First-principles data

formula; symmetry; case; theory; remark; result; experiment
MnFeAu4Ag12; P-1, no. 2; -; DFT (r2SCAN); -; "density of states N(E) averaged over approximately E_F ± 0.4 eV 0.331 states/eV per atom; spin polarization P close to the Fermi level -23.02 %; largest atomic spin magnetic moment 4.376 μB"; -
rock-salt CdS; Fm-3m; -; rev-vdW-DF2; -; mean atomic volume 21 A^3/atom; CdS (F-43m): volume 24.81 Å³/atom (diffraction)
Rb2MoOBr5; I4mm, no. 107; -; hybrid DFT (HSE06); -; "lattice parameter a 7.615 angstrom; c-axis length 10.39 angstrom"; -
TeAsCl; -; neutral V_Cl in a sheet, simulation box of 36 atoms; WC; doubtful; electron affinity (EA) 5.3 eV; -
In4Al3P4As3; Cm, no. 8; Si_As (site 2 of 3), 1/9 substitution; DFT (PBEsol); -; substitution energy 1.5 eV; -
RuPt; P4/mmm, no. 123; neutral O_i, simulation box of 32 atoms; DFT (PBEsol); -; density of states N(E) averaged over approximately E_F ± 0.4 eV 1.299 states/eV per atom; -
(001)-oriented FeAlGe surface; P4/nmm, no. 129; 10.9 Å thick film; rev-vdW-DF2; doubtful: it includes the strain energy of another functional's geometry; γ_surf 1.6 J/m²; -
Fe3PtPd2; Pmmm; (110) surface, 4.3 Å film; DFT (PBEsol); -; work function φ 5.0 eV; -
Zr3Nb2Ge3; P63/mcm, no. 193; neutral V_Nb, simulation box of 32 atoms; hybrid DFT (HSE06); -; density of states N(E) averaged over approximately E_F ± 0.4 eV 0.407 states/eV per atom; -
(10-10)-oriented La3AuAl3Si2 surface; P-62m, no. 189; 6.2 Å thick film; r2SCAN+SOC; -; work function φ 2.4 eV; -
ZrTi2GeO8; Cmm2; (100) surface, 9.7 Å film; MACE-MPA-0+D3(BJ) (machine-learned potential); -; γ_surf 1.0 J/m²; -
Ga4Se3S; C2/m; -; rVV10; -; lowest q = 0 optical phonon frequency ν_opt (minus sign if imaginary) 17.87 cm⁻¹; -
Sb4S3Se3; P21/m, no. 11; neutral V_Sb (next to 5 S and 1 Se), 40-atom cell, chemical potentials of the pure elements; rev-vdW-DF2; -; energy of formation 2.9 eV; -
BeCu2Cl4; I-42m; neutral Cu interstitial, 35-atom cell, from the pure elements; r2SCAN+D4; doubtful: it includes the strain energy of another functional's geometry; energy of formation 2.8 eV; -
Ca3LaPt8; Cm, no. 8; -; HISS; -; density of states N(E) averaged over approximately E_F ± 0.4 eV 0.490 states/eV per atom; -
(100)-oriented ZrTiAs2Te2 surface; Imm2, no. 44; 3.6 Å thick film; DFT (PBEsol); -; "mean nearest-neighbor separation 2.577 angstrom; height difference between the highest and lowest nuclei in the film 2.866 angstrom; shortest interatomic contact 2.471 angstrom"; -